DFT results

r²SCAN+U with independent particles and HSE06's gap, where absorption reaches 1 per μm run on FeO [No. 71], gap: HSE06, wavelength: 589, thickness: 500 (remark: by direct transitions alone, 1.19 eV above the indirect gap) finished: optical absorption edge taken at α = 1 μm⁻¹ = 3.26 eV
DFT-r2SCAN run on ZrO2 [Pca21] finished: volume per atom = 11.4 A^3/atom [measured: volume = 11.28 Å³/atom (diffraction)]
DFT-r2SCAN run on CaTiSe2 [P-1] finished: enthalpy of formation = -1.71 eV/atom
a learned potential, on a structure that the potential relaxed and DFT didn't run on Nb2WC3 [Pnma] finished: mean atomic volume of the structure optimised with a machine-learned potential and not with DFT = 10.79 A^3/atom, energy of formation ΔE_f from a machine-learned interatomic potential at the geometry optimized with that potential rather than DFT = -0.452 eV/atom, energy relative to competing phases from a machine-learning potential, on a geometry optimized with the potential but not with DFT = 72 meV/atom
DFT-r2SCAN run on SrTiC [No. 11] finished: enthalpy of formation = -0.57 eV/atom
DFT-HSE06 run on BeAlO(PO4) [No. 62] finished: enthalpy of formation = -2.75 eV/atom
DFT-r2SCAN run on Ba5NiO2 [I4/mmm] finished: mass per unit volume = 3.75 g/cm^3, signed distance to the hull of all other phases (positive above) = 126 meV/atom, E_coh per atom = 3.84 eV/atom, density of states at the Fermi energy = 0.45 per eV per atom
r²SCAN+rVV10 run on NiCoTe3 [No. 166] finished: volume per atom = 22.6 A^3/atom
r²SCAN+rVV10 run on Zr2OSe3 [No. 11] finished: mass per unit volume = 5.52 g/cm^3, signed distance to the hull of all other phases (positive above) = 24 meV/atom, E_coh per atom = 5.92 eV/atom
DFT-r2SCAN run on GdAlO2 [No. 11] finished: volume per atom = 15.8 A^3/atom
r²SCAN+rVV10 run on Ga2SnO3 [No. 2] finished: net magnetization = 0.00 Bohr magnetons per atom
DFT-r2SCAN run on Cu2RuWO6 [No. 139] (remark: the magnetic order is undecided) finished: net magnetization = 0.13 Bohr magnetons per atom